First-principles data

full-Heusler MnCo2Al, ε_biax = +0.75% in the (001) plane by DFT (LDA) -> theoretical electronic band gap 0.0 eV
HfSn2PtS8 (space group P3m1, #156), ε_biax = +1.2% in the (0001) plane by vdW-DF-C09 -> theoretical electronic band gap 0.7 eV
C7H13ClN2O5 (space group P2_1/c, #14), applied [001]–[010] shear of +1.2% by rVV10 (remark: doubtful: the cell may not be fully relaxed) -> theoretical electronic band gap 4.3 eV
IrTeBr (space group C2/m, #12) by rMS-RPBEl -> theoretical electronic band gap 0.7 eV
ZrW4Se10 (space group P-3m1), on the lattice of ZrTi4Se10 by hybrid DFT (HSE06) -> theoretical electronic band gap 0.0 eV
Ra2LaOsO6 (space group Fm-3m), +2% biaxial strain in the (001) plane by DFT (r2SCAN) -> theoretical electronic band gap 0.7 eV
Rb2CdGeTe4 (space group I-42m, #121) by DFT (r2SCAN) -> theoretical electronic band gap 1.0 eV
HfV2N (space group P4/nmm, #129) by OFR2 -> theoretical electronic band gap 0.0 eV
Ba2RhPdSn4 (space group Amm2, #38), under an applied pressure of 6 GPa by BEEF-vdW -> theoretical electronic band gap 0.0 eV
Sn2NiF6 (space group P-3), no spin by rVV10 -> theoretical electronic band gap 0.0 eV
LaIrSi2 (space group Cmcm, #63) by hybrid DFT (HSE06) -> theoretical electronic band gap 0.0 eV [experiment: band gap = 0 eV (oC16 (CeNiSi2 type), a metal, no gap)]
C16H12O2Se9 (space group P-1) by DFT (LDA) -> theoretical electronic band gap 1.0 eV
FeNi2Ga (space group P4/mmm, #123) by MS-PBEl -> theoretical electronic band gap 0.0 eV
C (space group C2/m, #12), uniaxial strain ε = +1% along [100] by hybrid DFT (HSE06) -> theoretical electronic band gap 4.9 eV [experiment: unstrained C (phase not stated): band gap = 5.5 eV (293 K, insulating carbon)]
MoTlOF2 (space group Imma, #74), C2/m configuration by HSEsol -> theoretical electronic band gap 0.0 eV
CaIn2Sb (space group P4/mmm, #123), under an applied pressure of 4.5 GPa by DFT (LDA) -> theoretical electronic band gap 0.0 eV
CsK2RhO2 (space group I4/mmm, #139), ε_biax = +2% in the (001) plane by hybrid DFT (HSE06) -> theoretical electronic band gap 2.7 eV
t-LaVO4, uniaxial strain ε = -2% along [100] by hybrid DFT (HSE06) -> theoretical electronic band gap 4.5 eV [experiment: LaVO4 (P21/c): optical gap = 3.4 eV (roughly, from a Tauc plot that assumes an indirect gap, at room temperature, by diffuse reflectance, on a polycrystal)]
Cu2CdGeS4 (space group Aem2, #39) by DFT (r2SCAN) -> theoretical electronic band gap 0.5 eV [experiment: Cu2CdGeS4 (orthorhombic wurtzite-like, Pmn21): band gap = 2.05 eV (quoted from earlier experiment)]
BaSiBr6 (space group Fm-3m, #225) by LDA+SOC -> theoretical electronic band gap 1.2 eV
Cs5KP2 (space group P-6m2, #187) by hybrid DFT (HSE06) -> theoretical electronic band gap 0.3 eV
MgPt4PdSb (space group P4/mmm, #123) by HSE12s -> theoretical electronic band gap 0.0 eV
Cs2Cu2ZrTe4 (space group C2, #5) by hybrid DFT (HSE06) -> theoretical electronic band gap 0.4 eV
MoRu4Co3 (space group Cmm2, #35) by OFR2 -> theoretical electronic band gap 0.0 eV
PbZnTe2 (space group R3m), +1% biaxial strain in the (0001) plane by GW (G₀W₀@r²SCAN) -> theoretical electronic band gap 1.2 eV
MgHg4S5 (space group P3m1, #156), ordering with P3m1 symmetry, 20% of pairs unlike by SOGGA11-X -> theoretical electronic band gap 2.6 eV
YSc2Hf3N6 (space group C2/m, #12), +3% (010) biaxial strain, out-of-plane dimension fixed by DFT (r2SCAN) -> theoretical electronic band gap 0.0 eV
IrPdNi4Ge4Si2 (space group I4mm, #107) by DFT-PBEsol -> theoretical electronic band gap 0.0 eV
Ir3Si2 (space group P-3m1, #164), ε_biax = -2% in the (0001) plane by r²SCAN+rVV10 -> theoretical electronic band gap 0.0 eV
V5Mo (space group P-3m1, #164) by DFT (r2SCAN) -> theoretical electronic band gap 0.0 eV
TaWMo2C4 (space group P3m1, #156), under an applied pressure of 3 GPa by LAK -> theoretical electronic band gap 0.0 eV
InSnO3 (space group P-31m), -2.4% biaxial strain in the (0001) plane, other dimensions held by hybrid DFT (HSE06) -> theoretical electronic band gap 2.6 eV